Calculated properties

With optB86b-vdW, we obtain for L12 ScPt3 in Pm-3m an a-axis length of 3.979 Å. Experiment gives ScPt3 (Pm-3m) a = 3.958 Å (diffraction).

With vdW-DF3-opt2, we obtain for chalcopyrite MnGeP2 an a-axis length of 5.502 Å and a unit-cell parameter c of 10.485 Å.

With vdW-DF2, we obtain for B20 GaPd a ΔHf of -0.44 eV atom⁻¹. When it is measured, the formation enthalpy is -143.2 kJ/mol, or -0.7421 eV/atom (powder, direct synthesis calorimetry).

With hybrid DFT (HSE06), we obtain for scheelite YLiF4 a calculated smallest valence-to-conduction band separation at the same k-point of 10.29 eV. In experiments on YLiF4 (I41/a), the band gap is 10.3 eV (scheelite, single crystal).

Calculations on Mo3Al2O12 in P21/c with hybrid DFT (HSE06) yield a calculated smallest valence-to-conduction band separation at the same k-point of 5.47 eV.

Calculations on Heusler SnMnRh2 with optB88-vdW (remark: in its own antiferromagnetic order) yield a magnetic moment per atom of 0.00 μB/atom. When SnMnRh2 (Fm-3m) is measured, the saturation moment per atom is 0.775 μB (L21, spontaneous magnetisation at 4.2 or 5 K).

With revTPSS, we obtain for ZnCs2Ge3Te8 in P212121 a volume per atom of 37.0 Å^3/atom. When ZnCs2Ge3Te8 (P212121) is measured, the volume is 35.86 Å³/atom (293 K, diffraction).

Calculations on Co2B in I4/mcm with LAK yield a ΔHf of -0.03 eV atom⁻¹.

With DFT (PBE), we obtain for wurtzite CdS a calculated band-gap energy of 1.11 eV. Measurements on it find a band gap of 2.42 eV (bulk).

With rVV10, we obtain for LiCu3TiS4 in P-43m a volume per atom of 18.6 Å^3/atom.

With B3LYP, we obtain for Ca2Mg5Si8O22(OH)2 in C2/m an a-axis length of 9.978 Å, a lattice parameter b of 18.173 Å, a unit-cell parameter c of 5.325 Å and a unit-cell angle β of 104.20 °.

With MS2, we obtain for Pd in Fm-3m an a-axis length of 3.885 Å. When Pd (Fm-3m) is measured, a = 3.89 Å (fcc, 298 K).

Calculations on ZrCuRbSe3 in Cmcm with r2SCANh yield a calculated smallest valence-to-conduction band separation at the same k-point of 1.05 eV. Experimentally, it has a band gap of 0.95 eV (diffuse reflectance).

With DFT (PBE), we obtain for HgF in I4/mmm a calculated smallest valence-to-conduction band separation at the same k-point of 2.67 eV.

With r2SCAN-L, we obtain for Ga3Co in P42/mnm a volume per atom of 15.5 Å^3/atom. In experiments on it, the volume is 15.33 Å³/atom (diffraction).

With DFT (PBEsol), we obtain for anglesite (PbSO4) in Pnma an ion-clamped dielectric constant of 3.83.

Calculations on alpha-Cs3Sb2Cl9 in P321 with r2SCAN-L yield a ΔHf of -1.60 eV atom⁻¹.

Calculations on rutile ZnF2 in P42/mnm with DFT (PBEsol) (remark: the highest polar mode's) yield a TO phonon wavenumber at the Brillouin zone centre of 374 cm^-1.

With revPBE, we obtain for Sn2Mn in I4/mcm an a-axis length of 6.747 Å and a unit-cell parameter c of 5.475 Å. Experiment gives Sn2Mn (I4/mcm) a = 6.66 Å (tI12).

With RPBE, we obtain for α-B6O a volume per atom of 7.5 Å^3/atom. When it is measured, the volume is 7.37 Å³/atom (diffraction).

Calculations on Ba3MgNb2O9 in P-3m1 with HSEsol yield an a-axis length of 5.721 Å and a unit-cell parameter c of 7.024 Å. Experiment gives it a = 5.775, c = 7.088 Å (diffraction).

With HSEsol, we obtain for CdI2-type HfTe2 a Debye temperature θD of 170 K.

Calculations on Al2Fe3Si4 in Cmcm with revPBE+D3 yield a spin moment per Fe atom of 0.00 μB.

Calculations on HgCs2Se2 in Pbam with optB86b-vdW yield a volume per atom of 40.0 Å^3/atom. As measured, it has a volume of 39.83 Å³/atom (100 K, diffraction).